Computed values

NaSn2As2 (R-3m), at 2 GPa; PBEsol; a-axis lattice constant: 3.961 angstrom; unit-cell edge length c: 26.79 angstrom; ρ: 5.615 g/cm3; mean NN distance: 2.733 angstrom; shortest bond length from Na to its first coordination sphere: 2.995 angstrom; maximum distance from Na to its first-shell neighbors: 2.995 angstrom [expt.: NaSn2As2 (trigonal layered, SnAs bilayers, R-3m) at ambient pressure: a = 4.004, c = 27.594 Å (hexagonal setting, powder XRD)]
W3TlO9 (P6mm, #183); PBE; N(E) within ~0.4 eV of EF: 0.144 states/eV per atom
In4PN3 (P-43m); GFN1-xTB (tight binding); lowest ω_opt(Γ) (< 0 if imaginary): 65.80 cm-1
Na2TaNbO6 (P4/mmm, #123); PBE; theoretical min. direct gap: 2.107 eV
TaMo2N3 (P-3m1, #164), under an applied pressure of 9 GPa; PBEsol; N(E) within ~0.2 eV of EF: 0.547 states/eV per atom
cubic gallium nitride; LDA (remark: without LO-TO splitting); highest-frequency Γ mode without LO–TO splitting: 553 cm-1 [expt.: highest zone-centre phonon = 552 cm⁻¹]
IrNi2Si6 (P-3m1, #164); SevenNet-0 (machine-learned potential); volume: 14.1 Å³ per atom
Ga2NP (P-3m1, #164), fixed Al2NP cell; r2SCAN+rVV10; mean NN distance: 2.206 angstrom; mean bond length between the Ga site and its 3 nearest neighbours: 2.113 angstrom